- orthorhombic TiW (space group Cmmm), +3.6% strain along [001], no Poisson relaxation: PET-MAD-S 1.6 (machine-learned potential) wavenumber of the lowest-lying optical phonon at the Brillouin zone centre (negative if imaginary) 132.4 cm^-1
- bridgmanite (MgSiO3) (space group Pnma): PBE calculated minimum direct band gap 5.912 eV [measured: MgSiO3 (enstatite, Pbca): band gap 8.8 eV (300 K, normal-incidence specular reflectance)]
- trigonal ZnSe (space group P3m1): Stillinger-Weber (force field) mean atomic volume 23 Å^3/atom [measured: ZnSe (F-43m): volume 22.76 Å³/atom (diffraction)]
- wurtzite ZnO, -0.5% uniaxial deformation along [11-20]: PBEsol strain energy 0.132 meV atom⁻¹, uniaxial stress (+ tensile, − compressive) -0.587 GPa
- monoclinic Li4TiCO6 (space group C2), biaxial ε∥ = -1%, (001) plane: r2SCAN lattice parameter a 9.488 angstrom, b-axis lattice constant 5.331 angstrom, unit-cell edge length c 5.650 angstrom, density 2.575 g/cm³, mean nearest-neighbour (NN) spacing 1.655 angstrom, min. O–1NN distance 1.270 angstrom
- zinc-blende AlP (space group F-43m): HSEsol calculated minimum direct band gap 4.122 eV [measured: smallest direct gap 3.62 eV (experimental value from Madelung's handbook)]
- HfTiSe2Te2, atomically thin sheet: HSEsol calculated E_gap 0.0 eV
- pyrite-type CdS2 (space group Pa-3), +3% uniaxial strain along [111]: PBEsol mean atomic volume 21 Å^3/atom
- half-Heusler MnPtSb: r2SCAN net magnetization 1.4 μB/atom [measured: saturation moment per atom 1.36 μB (polycrystal, 100 K, magnetometry)]
- α-SnSe, biaxial ε∥ = +1.2%, (100) plane: GW (G0W0@PBE) calculated minimum direct band gap 1.081 eV [measured: unstrained SnSe (orthorhombic (GeS-type, Pnma)): smallest direct gap 1.07 eV (single crystal, 20 K, photoreflectance)]
- rhombohedral InCrO3 (space group R3c), biaxial ε∥ = -1%, (10-10) plane: vdW-DF2 largest on-site spin moment 2.799 Bohr magnetons [measured: unstrained InCrO3 (Pnma): ordered moment 2.5 μB (for Cr, 1.5 K, neutron powder diffraction)]
- tetragonal La2YAlO6 (space group P4/mmm): WC (remark: doubtful) directionally averaged hole effective mass (harmonic mean) 0.673 m0